With r2SCAN meta-GGA, we obtain for AlBN2 [R3m, No. 160] (pressure: 5 GPa) a mean atomic volume of 8 Å³ per atom.
With rVV10, we obtain for GeIn4STe6 [P-3m1] a mean atomic volume of 31 Å³ per atom.
With HSE06 hybrid DFT, we obtain for Cu2Te [P43212, No. 96] (remark: doubtful: it relaxed to a cell whose proportions differ from the given one's by over 8%) a mean atomic volume of 20 Å³ per atom.
Calculations on MgGa2SeSTe2 [P1] with BEEF-vdW yield a mean atomic volume of 29 Å³ per atom.
Calculations on CsKSb2O4 [C2, No. 5] with DFT (PBEsol) (remark: doubtful: it relaxed to a cell whose proportions differ from the given one's by over 8%) yield a mean atomic volume of 22 Å³ per atom.
With MACE-MPA-0 (machine-learned potential), we obtain for Y2AgGa [Amm2, No. 38] a mean atomic volume of 25 Å³ per atom.
Calculations on Ti6Zn2AlIn3 [I4mm, No. 107] with DFT (PBEsol) yield a mean atomic volume of 17 Å³ per atom.
Calculations on WBiO4 [Pnc2] with HSE06 hybrid DFT yield a mean atomic volume of 15 Å³ per atom.
With DFT (PBEsol), we obtain for CaPdAl6 [P4/mmm, No. 123] (under biaxial strain of -2.4% in the (001) plane) a mean atomic volume of 19 Å³ per atom.
With PET-OMat-S (machine-learned potential), we obtain for PbSi4C4Sn [P3m1, No. 156] a mean atomic volume of 15 Å³ per atom.
Calculations on FeCu3Si6N6 [P-31m] with DFT (PBEsol) yield a mean atomic volume of 19 Å³ per atom.
Calculations on W2Al [I4/mmm, No. 139] with rev-vdW-DF2 yield a mean atomic volume of 16 Å³ per atom.
With PET-OMat-S (machine-learned potential), we obtain for Sr2PdAl2Ga [P-6m2, No. 187] a mean atomic volume of 26 Å³ per atom.
When Ta2O5 (Pmmm) is measured, the volume is 12.73 Å³/atom (diffraction). Calculations on Ta2O5 [Pmmn, No. 59] with r2SCAN+D3(BJ) yield a mean atomic volume of 14 Å³ per atom.
Calculations on Mg3PtPd2 [P4/mmm, No. 123] with MACE-MPA-0 (machine-learned potential) (remark: doubtful: it relaxed to a cell whose proportions differ from the given one's by over 8%) yield a mean atomic volume of 16 Å³ per atom.
Calculations on Nb2CuC MAX phase with MS-B86bl yield a mean atomic volume of 14 Å³ per atom.